Computed values

| Formula | Symmetry | lab value | Theory | Result |
|---|---|---|---|---|
| aluminum | - | shear modulus 26 GPa (bulk), Young's modulus 70 GPa (bulk), C11 106.75 GPa (single crystal, 298 K), C12 61.3 GPa (fcc) | r2SCAN+D4 | electronic DOS in a window of about ±0.2 eV centered on the Fermi energy 0.343 states/eV per atom; avg. Fermi velocity vF 15.41 10⁵ m/s; Voigt–Reuss–Hill shear modulus 48.49 GPa; Hill Young's modulus EH 124.6 GPa; C11 152.0 GPa; C12 68.44 GPa |
| LiI | P63mc | LiI (Fm-3m): volume 27.00 Å³/atom (diffraction) | PET-MAD-S 1.6 (machine-learned potential) | volume per atom 33 A^3/atom |